Calculated properties

Q: What does rigid-ion Morse (force field) give for Ca2SiO4 (space group Pbam)?
A: The G_VRH is 78.50 GPa, the Young's modulus (Voigt–Reuss–Hill average) is 200.6 GPa, the polycrystalline Poisson's ratio ν (Hill average) is 0.278, the longitudinal sound velocity v_l (polycrystalline) is 8.499 km/s, the transverse sound velocity v_t of the polycrystalline aggregate is 4.714 km/s and the Debye temperature derived from elastic moduli is 691.3 K.
Measurements on Ca2SiO4 (phase not stated) find a Young's modulus of 140 GPa.

Task: estimate the SOGGA result for tetragonal Sr2SbBr (space group P4/mmm).
Answer: G_VRH 19.18 GPa, Young's modulus (Voigt–Reuss–Hill average) 47.80 GPa, C11 50.60 GPa, C12 28.86 GPa, C13 5.84 GPa and C33 103.2 GPa

Q: What does EAM (force field) give for tetragonal TiTa2Mo5 (space group I4/mmm)?
A: The G_VRH is 96.29 GPa, the Young's modulus (Voigt–Reuss–Hill average) is 252.6 GPa, the C11 is 343.8 GPa, the C12 is 164.6 GPa, the C13 is 166.5 GPa and the C33 is 328.5 GPa.

Task: estimate the MACE-MPA-0 (machine-learned potential) result for PdNi3Si2 (space group P4mm).
Answer: G_VRH 46.26 GPa, Young's modulus (Voigt–Reuss–Hill average) 127.8 GPa, C11 200.1 GPa, C12 179.3 GPa, C13 135.2 GPa and C33 327.9 GPa

Q: What does PET-OMat-S (machine-learned potential) give for Ti4NiPd (space group P4/mmm)?
A: The G_VRH is 47.64 GPa, the Young's modulus (Voigt–Reuss–Hill average) is 127.9 GPa, the C11 is 197.3 GPa, the C12 is 97.39 GPa, the C13 is 122.9 GPa and the C33 is 144.7 GPa.

Task: estimate the DFT (PBEsol) result for monoclinic HfO2 (external pressure of 2 GPa).
Answer: G_VRH 106.0 GPa, Young's modulus (Voigt–Reuss–Hill average) 269.7 GPa, polycrystalline Poisson's ratio ν (Hill average) 0.272, longitudinal sound velocity v_l (polycrystalline) 5.696 km/s and transverse sound velocity v_t of the polycrystalline aggregate 3.187 km/s
Experimentally, HfO2 (P21/c) at ambient pressure has a shear modulus of 109.2 GPa (powder, sonic resonance at room temperature). Experimentally, HfO2 (monoclinic, P21/c) at ambient pressure has a Young's modulus of 240 GPa (298 K). Experimentally, HfO2 (phase not stated) at ambient pressure has a Poisson's ratio of 0.25 (bulk value).

Task: estimate the DFT (PBEsol) result for orthorhombic CsMg3ZnPAs2 (space group Pmm2) (remark: doubtful: the cell is unstable against strain in DFT).
Answer: G_VRH 18.11 GPa, Young's modulus (Voigt–Reuss–Hill average) 45.71 GPa, polycrystalline Poisson's ratio ν (Hill average) 0.262, longitudinal sound velocity v_l (polycrystalline) 3.838 km/s, transverse sound velocity v_t of the polycrystalline aggregate 2.181 km/s and Debye temperature derived from elastic moduli 248.1 K

Task: estimate the PET-OMat-S (machine-learned potential) result for trigonal ZrTa2Rh9 (space group P-3m1).
Answer: G_VRH 138.0 GPa, Young's modulus (Voigt–Reuss–Hill average) 348.0 GPa, largest normal-mode wavenumber at the simulation cell's Brillouin-zone center 237.5 1/cm, formation energy referenced to the Pm-3m phases of TaRh3 and ZrRh3 -5.070 meV per atom, polycrystalline Poisson's ratio ν (Hill average) 0.261 and longitudinal sound velocity v_l (polycrystalline) 5.783 km/s

Q: What does PET-MAD-S 1.6 (machine-learned potential) give for Ti2InS (space group R3m)?
A: The G_VRH is 54.97 GPa, the Young's modulus (Voigt–Reuss–Hill average) is 141.0 GPa, the C11 is 174.4 GPa, the C12 is 67.97 GPa, the C13 is 79.01 GPa and the C33 is 174.3 GPa.

Task: estimate the PET-MAD-S 1.6 (machine-learned potential) result for orthorhombic VRuPtPd (space group Pmmm).
Answer: G_VRH 127.4 GPa, Young's modulus (Voigt–Reuss–Hill average) 324.2 GPa, polycrystalline Poisson's ratio ν (Hill average) 0.273, longitudinal sound velocity v_l (polycrystalline) 5.511 km/s, transverse sound velocity v_t of the polycrystalline aggregate 3.082 km/s and Debye temperature derived from elastic moduli 423.4 K

Task: estimate the EAM (force field) result for trigonal Pt3CuAl2 (space group P3m1) (remark: doubtful: it relaxed to a cell whose proportions differ from the given one's by over 8%).
Answer: G_VRH 46.63 GPa, Young's modulus (Voigt–Reuss–Hill average) 128.1 GPa, C11 275.2 GPa, C12 171.0 GPa, C13 119.5 GPa and C33 194.5 GPa

Task: estimate the SevenNet-l3i5 (machine-learned potential) result for HgZn3SeTe3 (space group R3m).
Answer: G_VRH 16.34 GPa, Young's modulus (Voigt–Reuss–Hill average) 43.38 GPa, C11 67.32 GPa, C12 30.58 GPa, C13 25.97 GPa and C33 76.93 GPa

Q: What does PET-OMAD-S (machine-learned potential) give for tetragonal In2SeI4 (space group I4/mmm)?
A: The G_VRH is 10.00 GPa, the Young's modulus (Voigt–Reuss–Hill average) is 24.86 GPa, the C11 is 34.56 GPa, the C12 is 10.14 GPa, the C13 is 6.86 GPa and the C33 is 29.39 GPa.

Task: estimate the PET-OMAD-S (machine-learned potential) result for Nb5MoSn2 (space group P-4m2).
Answer: G_VRH 61.69 GPa, Young's modulus (Voigt–Reuss–Hill average) 164.5 GPa, C11 267.7 GPa, C12 115.9 GPa, C13 106.8 GPa and C33 283.1 GPa

Task: estimate the PET-OMAD-S (machine-learned potential) result for hexagonal TiSiC2 (space group P63mc).
Answer: G_VRH 77.32 GPa, Young's modulus (Voigt–Reuss–Hill average) 203.1 GPa, C11 319.7 GPa, C12 105.3 GPa, C13 122.9 GPa and C33 289.9 GPa

Task: estimate the PET-OMat-S (machine-learned potential) result for monoclinic GaB3As2BiSb (space group Cm).
Answer: G_VRH 47.06 GPa, Young's modulus (Voigt–Reuss–Hill average) 117.3 GPa, polycrystalline Poisson's ratio ν (Hill average) 0.246, longitudinal sound velocity v_l (polycrystalline) 4.731 km/s, transverse sound velocity v_t of the polycrystalline aggregate 2.745 km/s and Debye temperature derived from elastic moduli 337.7 K